LuScF6 (P2/m)
functional: PBEsol
calculated Eg^dir: 5.052 eV

vacancy-ordered double perovskite PtCs2Br6 (Fm-3m)
functional: GLLB-SC
calculated Eg^dir: 2.538 eV
measured: optical gap = 1.88 eV (powder)

Ba2ZnSb2 (Ibam), on the lattice of Ba2ZnBi2
functional: HSE06@PBE
calculated Eg^dir: 1.009 eV

HgCd2MgTe4 (Cm)
functional: PBEsol
calculated Eg^dir: 0.698 eV

O1-NiO2 (P-3m1), -0.75% biaxial strain in the (0001) plane
functional: LDA
calculated Eg^dir: 0.813 eV

GaIn2P3 (Imm2), uniaxial [010] strain of -1.6%
functional: PBEsol+D3
calculated Eg^dir: 0.900 eV

Li4C2PN3 (Amm2)
functional: PBE
calculated Eg^dir: 2.237 eV

TiO2 (Fd-3m), uniaxial [001] strain of -2.4%
functional: TPSS
calculated Eg^dir: 3.451 eV
measured: unstrained TiO2 (anatase, I41/amd): smallest direct gap = 3.5 eV